Computed values

HSEsol gives covellite CuS (space group P6<sub>3</sub>/mmc) (remark: the same as without the splitting, since it is a metal in HSEsol) a highest phonon at Γ with LO-TO splitting of 519 cm⁻¹.
PET-OMat (a learned potential that was trained on PBE), at its own relaxed structure and not DFT's gives VCo3 (space group P63/mmc) an energy of formation of -0.18 eV per atom.
BLYP gives orthorhombic Rb<sub>4</sub>Ge(P<sub>2</sub>Se<sub>6</sub>)<sub>2</sub> (space group Pca2<sub>1</sub>) (remark: it relaxed far from the starting structure) an energy of formation of -0.56 eV per atom.
revPBE gives hexagonal Y<sub>5</sub>Pb<sub>3</sub> (space group P6<sub>3</sub>/mcm) a lattice constant a of 9.131 Å and a lattice constant c of 6.712 Å.
DFT-HSE06 predicts that orthorhombic HgCl<sub>2</sub> (space group Pnma) (remark: it relaxed far from the starting structure) has a lattice constant a of 13.927 Å, a lattice constant b of 6.591 Å and a lattice constant c of 4.243 Å. Experiment gives HgCl2 (Pnma) a = 12.776, b = 5.986, c = 4.333 Å (on the paper's own axes).
DFT-PBEsol gives Zn2PN3 (space group Cmc21) a lattice constant a of 9.295 Å, a lattice constant b of 5.429 Å and a lattice constant c of 4.938 Å. In the lab, Zn2PN3 (Cmc21) shows a = 9.418, b = 5.44, c = 4.948 Å (powder X-ray diffraction, on the paper's own axes).
DFT-r2SCAN gives orthorhombic CaSnO<sub>3</sub> a cohesive energy of 5.25 eV per atom.
PBE+D3 gives rock-salt PbTe (space group Fm-3m) an electronic permittivity of 28.3. In the lab, it shows an electronic permittivity of 33 (cubic).
rev-vdW-DF2 predicts that orthorhombic LiClO<sub>4</sub> (space group Pnma) has an energy of formation of -0.63 eV per atom. Experiment gives it a formation enthalpy of -380.7 kJ/mol (298 K).
vdW-DF2 gives Cs2Hg6S7 (space group P42nm) an energy of formation of -0.35 eV per atom.
DFT-HSE06 predicts that AuTeI (space group P21/c) has a calculated least direct gap of 1.68 eV. Experiment gives it an optical gap of 0.9 eV (approximate value, spectral reflectance).
revPBE gives B1 GdN a lattice constant a of 5.013 Å. When GdN (Fm-3m) is measured, a = 4.99 Å (NaCl type).
DFT-PBEsol gives tetragonal LaCuOS (space group P4/nmm) a lattice constant a of 3.936 Å and a lattice constant c of 8.387 Å. As measured, it has a = 3.994, c = 8.521 Å.
MS2 predicts that hexagonal Lu<sub>5</sub>In<sub>3</sub> (space group P6<sub>3</sub>/mcm) has a volume of 26.0 Å³ per atom.
HSE06+D3 predicts that rhombohedral LiBaB<sub>9</sub>O<sub>15</sub> (space group R-3c) has an energy of formation of -2.66 eV per atom.
vdW-DF2 predicts that CuSe3Br (space group Pmna) has a bulk modulus of 20 GPa.
optB86b-vdW predicts that FeSi-type OsSi has a calculated least direct gap of 0.55 eV. Measurements on it find a band gap of 0.34 eV (cubic FeSi type, 300 K).
PBE0 predicts that TlInP2Se6 (space group P-1) (remark: it relaxed far from the starting structure) has a calculated least direct gap of 3.17 eV.
revPBE gives monoclinic Rb<sub>3</sub>Ta<sub>2</sub>AsS<sub>11</sub> (space group Cc) (remark: it relaxed far from the starting structure) an energy of formation of -0.82 eV per atom.
DFT-PBE gives NdAlO<sub>3</sub> perovskite (space group R-3c) a volume of 10.9 Å³ per atom. Measurements on it find a volume of 10.69 Å³/atom (diffraction).
DFT (LDA) gives zircon-type YbVO<sub>4</sub> an energy of formation of -3.03 eV per atom.
optB86b-vdW gives orthorhombic Ba<sub>2</sub>YInSe<sub>5</sub> (space group Cmc2<sub>1</sub>) a volume of 29.5 Å³ per atom. As measured, it has a volume of 29.37 Å³/atom (153 K, diffraction).
r2SCANh predicts that Ca4LaO(BO3)3 (space group Cm) has a lattice constant a of 8.138 Å, a lattice constant b of 16.023 Å, a lattice constant c of 3.624 Å and a cell angle β of 101.41 degrees. As measured, it has a = 8.168, b = 16.081, c = 3.63 Å (X-ray diffraction, on the paper's own axes).
DFT-r2SCAN predicts that L21 Ni<sub>2</sub>TaAl has a cohesive energy of 5.69 eV per atom.